First-principles data

## AgCdAlTe3 [No. 8]
r2SCAN+rVV10 results
atomic volume: 31.7 Å3/atom

## ZnHg7SSe7 [P3m1]
PET-MAD-S 1.6+D3(BJ) (machine-learned potential) results
atomic volume: 27.9 Å3/atom

## Zn4STe3 [No. 121]
r2SCAN+D4+SOC results
atomic volume: 25.7 Å3/atom

## Rb2TlInBr4 [No. 10]
r2SCAN+SOC results
atomic volume: 39.2 Å3/atom

## Ca6Sn2NF [Fm-3m]
HSE06 results
atomic volume: 23.6 Å3/atom

## As [C2/m]
optB88-vdW results
atomic volume: 23.8 Å3/atom
measured: As (R-3m): volume = 21.33 Å³/atom (78 K, diffraction)

## In4AsBi3 [P-43m]
PBEsol results
atomic volume: 35.3 Å3/atom

## 1T-titanium(IV) selenide [No. 164]
r2SCAN+D3(BJ) results
atomic volume: 21.8 Å3/atom
measured: volume = 21.60 Å³/atom (diffraction)

## Ba3PCl3 [No. 221]
PBEsol results
atomic volume: 36.0 Å3/atom

## La2PtAl3 [No. 166], P = 0.5 GPa
r²SCAN results
atomic volume: 21.0 Å3/atom

## rhombohedral barium metatitanate, P = 16 GPa
rigid-ion Morse (force field) results
atomic volume: 11.8 Å3/atom
measured: BaTiO3 (R3m) at ambient pressure: volume = 12.84 Å³/atom (diffraction)

## K3RbCl4 [No. 65]
r²SCAN results
atomic volume: 32.4 Å3/atom

## SrCaS2 [R-3m], +2% biaxial strain in the (10-10) plane
PBEsol results
atomic volume: 25.0 Å3/atom

## HfSSe [No. 156], -2.4% biaxial strain parallel to (0001)
r2SCAN+D3(BJ) results
atomic volume: 22.9 Å3/atom

## CoSi (cobalt monosilicide) [No. 62]
MS1 results
atomic volume: 11.3 Å3/atom

## Tl2CuSbS4 [No. 121]
WC results
atomic volume: 27.3 Å3/atom

## Cd4Se3Te [R3m]
HSE06 results
atomic volume: 30.5 Å3/atom

## IrAuSn4 [No. 123]
HISS results
atomic volume: 22.6 Å3/atom

## Mg6AgZn [I4/mmm]
PBEsol results
atomic volume: 20.1 Å3/atom

## Al3GaO4 [P1], -2.4% uniaxial strain along [001]
PBEsol results
atomic volume: 14.7 Å3/atom

## ZnAl2SnO6 [No. 164], +0.8% biaxial strain parallel to (0001)
vdW-DF2 results
atomic volume: 12.3 Å3/atom

## K3Ta2SbO9 [No. 164]
PBEsol results
atomic volume: 12.6 Å3/atom

## InHBrI [No. 160]
LDA results
atomic volume: 22.0 Å3/atom

## CuSi [Immm]
r2SCAN+rVV10 results
atomic volume: 13.7 Å3/atom